Calculated properties

| compound | symmetry | system | functional | remark | result | measured |
|---|---|---|---|---|---|---|
| TaFe3 | Fm-3m | - | r²SCAN | - | DOS near EF (about ±0.4 eV) 0.637 states/eV per atom; DOS spin polarization near EF 4.24 %; isotropic shear modulus μ (Hill approximation) 72.71 GPa; polycrystalline Young's modulus (Hill) 192.1 GPa; maximum zone-centre vibrational frequency of the computational cell 269.1 cm⁻¹; maximum spin magnetic moment on a single atom 2.793 Bohr magnetons | - |
| Al1 Ge3 Ni4 Y2 | #115 | +1.5% axial strain in the [100] direction | HISS | - | DOS near EF (about ±0.2 eV) 0.415 states/eV per atom | - |
| Ba4 Ni1 | #43 | ε_biax = -1% in the (001) plane | r²SCAN | - | maximum distance from Ni to its first-shell neighbors 3.156 angstrom; out-of-plane strain normal to (001) 0.984 % | - |
| SnV2S5Te | P3m1 | +1.5% biaxial strain in the (0001) plane, other dimensions held | r2SCAN+D3(BJ) | - | mean nearest-neighbor separation 2.499 angstrom; minimum first-shell distance around V 2.364 angstrom; maximum distance from V to its first-shell neighbors 2.446 angstrom | - |
| Co4 Ni1 Pd3 | #166 | - | r²SCAN | - | formation energy from the elements 0.09 eV atom⁻¹ | - |
| Nb1 S3 Te3 W2 | #8 | ε_biax = +2.4% in the (100) plane | HSE06+D3(BJ) | - | calculated energy band gap 0.00 eV | - |
| Ag3 La1 Mg3 Y2 | #38 | - | PBEsol | - | formation energy from the elements -0.28 eV atom⁻¹ | - |
| Cu5 Ta3 | #123 | ε_biax = +2.4% in the (001) plane | TASK | - | DOS near EF (about ±0.2 eV) 0.831 states/eV per atom | - |
| ordered Sn0.1Ge0.3Si0.6 | #160 | - | vdW-DF3-opt2 | doubtful: the gap is so narrow that the bands may be crossed or inverted | calculated energy band gap 0.07 eV | - |
| C10H10O2S2 | #15 | ε_biax = +1.5% in the (010) plane | optB86b-vdW | - | calculated direct band gap 3.625 eV | - |
| Cd1 Hf1 N2 | #141 | - | RS-DDH | - | calculated energy band gap 1.32 eV | - |
| Pb3TaSn2O9 | P-3m1 | - | MACE-MPA-0 (machine-learned potential) | - | V/N 14.2 Å3/atom | - |
| LaY4ScO9 | Cm | - | PBEsol | - | average electron effective mass 1.18 m0 | - |
| Sn | #12 | - | r²SCAN | - | average distance from the Sn site to its 4 nearest neighbors 2.847 angstrom | - |
| La1 Mn2 O7 Sr2 | #107 | opposite spins on successive (100) layers | r²SCAN | - | DOS near EF (about ±0.4 eV) 0.091 states/eV per atom; maximum spin magnetic moment on a single atom 3.317 Bohr magnetons; total energy relative to the ferromagnetically initialized calculation 1.72 meV per Mn atom | La1 Mn2 O7 Sr2 (bilayer Ruddlesden-Popper, tetragonal, type-A AFM, I4/mmm): ordered moment = 2.63 μB (for Mn, 20 K, single crystal neutron diffraction) |
| Hf2 O8 Ti1 V1 | #25 | under 4.5 GPa | r²SCAN | - | lattice parameter a 3.818 angstrom; unit-cell edge length b 3.882 angstrom; c lattice constant 9.874 angstrom; density ρ 6.623 g cm⁻³; mean nearest-neighbor separation 1.953 angstrom; minimum first-shell distance around Hf 1.983 angstrom | - |
| Cd3 S3 Te1 Zn1 | #156 | - | HSE06 | - | formation energy from the elements -0.68 eV atom⁻¹ | - |
| Hf1 Se4 Te1 | #12 | - | LDA | - | formation energy from the elements -0.66 eV atom⁻¹ | - |
| Ba3Sr2CaPd3Ag3 | C2 | +2% biaxial strain in the (100) plane | r²SCAN | - | maximum distance from Ca to its first-shell neighbors 3.662 angstrom; out-of-plane strain normal to (100) -1.336 % | - |
| SrAg3 | P63/mmc | - | MACE-MPA-0 (machine-learned potential) | - | Debye temperature ΘD from the average sound velocity 154.6 K | - |
| ordered Sn0.125Ge0.75Si0.125 | #38 | - | LDA | doubtful: it includes the strain energy of another functional's geometry | formation energy from the elements 0.04 eV atom⁻¹ | - |
| L12 TiPd3 | - | ε_biax = -2.4% in the (111) plane | MEAM (force field) | - | V/N 14.5 Å3/atom | unstrained TiPd3 (Pm-3m): volume = 13.94 Å³/atom (diffraction) |
| Ag1 Al1 Ba1 Ga2 | #44 | - | r²SCAN | - | formation energy from the elements -0.38 eV atom⁻¹ | - |
| I6 Rb1 Ta1 | #166 | - | LMBJ | - | average electron effective mass 2.44 m0 | - |
| Mo1 Se6 Zr3 | #148 | - | N12 | - | DOS near EF (about ±0.2 eV) 0.525 states/eV per atom; DOS spin polarization near EF -13.96 %; maximum spin magnetic moment on a single atom 0.865 Bohr magnetons | - |
| RbAgBr3 | I4/m | - | r²SCAN | - | DOS near EF (about ±0.2 eV) 0.224 states/eV per atom | - |
| Au2 Cd1 Pb1 S3 Te1 | #8 | - | PBEsol | doubtful: the cell's symmetry or starting geometry may have kept it from a lower structure | bulk elastic modulus 59 GPa | - |
| Cu1 Ge4 | #152 | - | SevenNet-0 (machine-learned potential) | - | V/N 18.1 Å3/atom | - |
| Ba1 Pb2 | #191 | - | RPA@r2SCAN | - | formation energy from the elements -0.44 eV atom⁻¹ | - |
| Al4 Co1 Cu1 Ni2 | #99 | - | PBEsol+DMFT | - | largest persistent d-electron local moment in the paramagnet 0.272 Bohr magnetons; largest instantaneous d-shell magnetic moment 1.326 Bohr magnetons; QP mass enhancement 1.381 | - |
| Ga2AlN3 | P3m1 | +2% biaxial strain in the (0001) plane | HSE06 | - | calculated direct band gap 3.621 eV; total energy per atom referenced to zero strain 12.36 meV/atom; average in-plane normal stress (+ tensile, − compressive) 8.760 GPa | Ga2AlN3 (alloy, P63mc): band gap = 4.09 eV (film, photoluminescence peak) |
| Se3 Sr1 Zr1 | #62 | -1% axial strain in the [001] direction | HSE06 | - | calculated energy band gap 0.93 eV | - |